Computed values

r²SCAN+rVV10 predicts that Rb3HSe2O8 (C2/c) has a density of 3.90 g/cm³, an energy above competing phases of -8 meV/atom and a cohesive energy of 3.78 eV/atom.
DFT (r2SCAN) gives AlZnCu3Ca3 (Cmc2_1) a formation energy of -0.19 eV per atom.
hybrid DFT (HSE06) predicts that TaCsB2O6 (Pmn2_1) has a magnetic moment of 0.00 μB per atom.
DFT (r2SCAN) predicts that V3O2 (P4/nmm) has a volume of 10.4 Å³ per atom.
DFT (r2SCAN) gives ArSi3O6 (R-3m) a formation energy of -2.69 eV per atom.
DFT (r2SCAN) predicts that SnLi4S4 (I4_1) has a formation energy of -1.14 eV per atom.
PBE0 predicts that WSrBa2O6 (C2/m) has a magnetic moment of 0.00 μB per atom.
When Cd2BaAs2 (P-3m1) is measured, the thermal conductivity is 2.8 W/(m K) (polycrystal, 300 K, less the electrons' part). Slack's formula on r²SCAN+rVV10's elastic constants gives CaAl2Si2-type Cd2BaAs2 a lattice thermal conductivity at 300 K by Slack's formula of 6.6 W/(m K).
r²SCAN+rVV10 predicts that (SCl2)(POCl3) (P-1) has a magnetic moment of 0.00 μB per atom.
r²SCAN+U gives VBa2Si2O7Te (Pba2) a shear modulus of 50 GPa and a Young's modulus of 126 GPa.
r²SCAN+U predicts that Mn2TlF6 (I-4m2) has a largest atomic moment of 3.91 μB, a magnetisation of 0.78 T, a size of the spin polarisation at Fermi level of 100 % and a lead of parallel spins over the best other order of 6 meV per magnetic atom.
DFT (PBE) predicts that Be12Pt (I4/mmm) has a magnetic moment of 0.00 μB per atom.
DFT (r2SCAN) gives Gd5Au10Cd3In2 (I4/mmm) a volume of 21.3 Å³ per atom.
hybrid DFT (HSE06) predicts that SnCdTl2Te4 (I-42m) has a calculated band gap of 0.76 eV.
DFT (r2SCAN) predicts that Y4LaN5 (C2/m) has a magnetic moment of 0.00 μB per atom.
DFT (PBE) gives LaF2 (Fm-3m) a formation energy of -3.45 eV per atom.